DFT results

According to HSE06+BSE, Mg2Hg2S3Te (space group Cm) has a median optical transition energy of 4.152 eV. According to r²SCAN, SiC2N4 (space group Pn-3m) has a cell volume per atom of 20.9 Å3/atom. At the MACE-MPA-0 (machine-learned potential) level, YS2 (space group P42/mnm) (remark: doubtful: the cell is unstable against strain in DFT) shows a c11 of 59.38 GPa, a c12 of 69.66 GPa, a c13 of 44.14 GPa, a c33 of 78.21 GPa and a c44 of -6.81 GPa. According to MACE-MPA-0 (machine-learned potential), B5AlN4As2 (space group R3) has an incompressibility of 130 GPa. At the HSE level, sanmartinite (WZnO4) (-2% equibiaxial strain in (010)) shows a cell volume per atom of 10.9 Å3/atom. Experiment gives unstrained WZnO4 (P2/c) a volume of 11.07 Å³/atom (293 K, diffraction). At the GGA-PBEsol level, PbZn4Se5 (space group I-4m2) shows a computed Eg of 0.96 eV. At the DFT-LDA level, MgBa2SeO6 (space group Fm-3m) (+1.2% equibiaxial strain in (001)) shows a cell volume per atom of 12.3 Å3/atom. At the rVV10 level, C5H3I2N (space group Fmm2) shows a cell volume per atom of 15.8 Å3/atom. Measurements on it find a volume of 16.30 Å³/atom (148 K, diffraction). At the GGA-PBEsol level, In2Y4O (space group P21/m) (biaxially strained by +2% in the (001) plane, cell otherwise fixed) shows an electronic density of states near the Fermi level (within about 0.4 eV) of 0.696 states/eV per atom, an E_strained − E_unstrained of 7.516 meV/atom and a mean in-plane normal stress in the tension-positive convention of 2.368 GPa. According to rev-vdW-DF2, CdGeGa2O5 (space group P3m1) (remark: doubtful) has a harmonic mean of the directional hole effective masses of 1.433 m0. At the DFT-LDA level, FePd2Ni (space group P2/m) shows an electronic density of states near the Fermi level (within about 0.2 eV) of 0.983 states/eV per atom, a ⟨vF⟩ of 2.997 10⁵ m/s, a spin polarisation in the vicinity of the Fermi level of -69.85 % and a largest local spin magnetic moment μ_spin of 2.924 μ_B. According to BEEF-vdW, double perovskite PtNiLa2O6 (FM) (remark: doubtful: it includes the strain energy of another functional's geometry) has a formation energy per atom of -2.14 eV atom⁻¹. According to HSE, Mg3Cu2Zn2P4 (space group P-3m1) (-2.4% uniaxial strain along [11-20], other dimensions held) has a computed Eg of 0.00 eV. At the r2SCAN+SOC level, TaLa4As2Te (space group P2/m) shows an electronic density of states near the Fermi level (within about 0.2 eV) of 0.925 states/eV per atom. According to MACE-MPA-0 (machine-learned potential), BaSe2Te (space group P-421m) has a c44 of 13.18 GPa, a Poisson's ratio (Voigt–Reuss–Hill average) of 0.293, a polycrystalline longitudinal sound velocity of 2.896 km s⁻¹, a polycrystalline shear wave velocity of 1.566 km s⁻¹ and a θD from the mean sound velocity of 164.6 K. At the DFT-LDA level, In3Ir4Fe (space group P4/mmm) (-1.2% equibiaxial strain in (001)) shows an electronic density of states near the Fermi level (within about 0.2 eV) of 0.595 states/eV per atom, a spin polarisation in the vicinity of the Fermi level of -15.42 %, a largest local spin magnetic moment μ_spin of 3.019 μ_B, an atomic orbital magnetic moment (most magnetic element) of 0.142 μ_B, an E_strained − E_unstrained of 3.120 meV/atom and a mean in-plane normal stress in the tension-positive convention of -2.497 GPa. At the MACE-MPA-0+D3(BJ) (machine-learned potential) level, Al4GaSc3N8 (space group Cm) (-2% equibiaxial strain in (010)) shows a cell volume per atom of 11.6 Å3/atom. At the evGW@r2SCAN level, B3P2As (space group Pmm2) (at a pressure of 16 GPa) shows a computed Eg of 1.86 eV. At the HSE06+D3 level, La2GeCl2 (space group R-3m) (+1.6% equibiaxial strain in (0001)) shows a computed minimum direct band gap of 1.075 eV, a harmonic mean of the directional hole effective masses of 0.734 m0, an E_strained − E_unstrained of 4.379 meV/atom and a mean in-plane normal stress in the tension-positive convention of 1.444 GPa. At the PET-MAD-S 1.6 (machine-learned potential) level, In3RhIr2Zr3 (space group P-62m) shows an incompressibility of 142 GPa. According to r²SCAN, NbCaBa2S6 (space group C2/m) has a crystal density of 3.849 g/cc, an average distance from each atom to its closest neighbor of 2.611 Å, a lattice parameter along the a axis of 12.36 Å, a b lattice parameter of 6.859 Å, a c of 7.459 Å and a lattice angle β of the conventional cell of 125.0 deg. At the HSE level, Cu2MgCa2 (space group Immm) shows a cell volume per atom of 23.9 Å3/atom. According to r²SCAN, WHfO5 (space group Pm) has a shortest Hf–neighbor distance in the first coordination shell of 1.944 Å and a longest Hf bond length in the first coordination shell of 2.213 Å. At the DFT-LDA level, an isolated sheet of AgP2BiSe6 (remark: doubtful) shows an ionisation energy of 5.87 eV. According to PET-OMAD-S+D3(BJ) (machine-learned potential), cubic SrTiO3 (space group Pm-3m) has a cell volume per atom of 11.5 Å3/atom. In the lab, it shows a volume of 11.85 Å³/atom (diffraction). According to EAM (force field), Al6Cu2NiPt (space group P3m1) has a cell volume per atom of 15.9 Å3/atom. At the PET-OMat-S (machine-learned potential) level, Al7NiCu2Ru4 (space group C2/m) shows an incompressibility of 168 GPa. At the vdW-DF2 level, GaAlAg4 (space group Pmc21) shows a computed Eg of 0.00 eV. At the DFT-LDA level, Fe2LaGe (space group P63/mmc) shows an electronic density of states near the Fermi level (within about 0.2 eV) of 0.816 states/eV per atom, a spin polarisation in the vicinity of the Fermi level of -10.47 % and a largest local spin magnetic moment μ_spin of 1.430 μ_B. At the HSE level, Bi2S2Te (space group Immm) shows a computed minimum direct band gap of 1.405 eV. According to BEEF-vdW, CoIrRu (space group P3m1) has a formation energy per atom of 0.03 eV atom⁻¹. According to GGA-PBEsol, Pb4CdSe3Te2 (space group Cm) has a cell volume per atom of 29.0 Å3/atom.